crystal & space group & system & observed & method & remark & result \\
\hline
KIrIn & F$\bar{4}$3m, No. 216 & - & - & DFT-PBE & - & cell volume per atom 26 Å³ per atom \\
Ta2N & I41/amd & - & Ta2N (hexagonal, P63/mmc): density = 15600 kg/m³ & DFT (LDA) & - & ρ$_{calc}$ 16.42 g/cm^3; mean nearest-neighbour (NN) spacing 2.124 Å; a-axis length 4.341 Å; c-axis length 8.069 Å; mean Ta-site bond distance (CN = 3) 2.157 Å \\
B1 aluminum nitride & - & -3% (001) biaxial strain & - & DFT-PBE & - & lowest optical-branch frequency at the BZ center (negative for an imaginary mode) 307.5 cm-1 \\
Ga$_{3}$NAs$_{2}$ & P3m1, No. 156 & - & - & DFT-PBE & - & cell volume per atom 20 Å³ per atom \\
LiTi$_{2}$O$_{4}$ spinel & - & -0.75% (001) biaxial strain & - & DFT-PBEsol & - & mean density of states in a window of roughly ±0.4 eV centred on E$_{F}$ 0.335 states/eV per atom; strain energy per atom 0.896 meV/atom; direction-averaged in-plane stress σ$_{ip}$ (positive for tension) -1.582 GPa \\
Zr3SiO8 & Amm2 & - & - & SCAN & doubtful: it includes the strain energy of another functional's geometry & heat of formation -3.4 eV/atom \\
VS (vanadium monosulfide) & Cmcm, No. 63 & - & VS (P63/mmc): volume = 14.21 Å³/atom (diffraction) & RPBE & doubtful: a missing or small moment may come from starting with too little spin, or none & cell volume per atom 14 Å³ per atom \\
Zr3Ag & Pm-3m & -1.5% biaxial strain in the (001) plane, other dimensions held & - & EAM (force field) & - & lowest optical-branch frequency at the BZ center (negative for an imaginary mode) 124.8 cm-1 \\
gamma-TiCu & - & +0.75% (001) biaxial strain & - & DFT-PBEsol & - & mean density of states in a window of roughly ±0.2 eV centred on E$_{F}$ 0.605 states/eV per atom; ⟨v$_{F}$⟩ 3.847 10⁵ m/s; strain energy per atom 0.507 meV/atom; direction-averaged in-plane stress σ$_{ip}$ (positive for tension) 1.336 GPa \\
IrCu$_{3}$Al$_{8}$ & C222, No. 21 & -1.5% (010) biaxial strain & - & DFT-PBE & doubtful & strain energy per atom 4.842 meV/atom \\
LaNiSi & I4$_{1}$md, No. 109 & - & - & DFT (LDA) & - & cell volume per atom 19 Å³ per atom \\
Mo$_{2}$S$_{3}$Se & Pmn2$_{1}$, No. 31 & - & - & PET-MAD-S 1.6+D3(BJ) (machine-learned potential) & - & cell volume per atom 19 Å³ per atom \\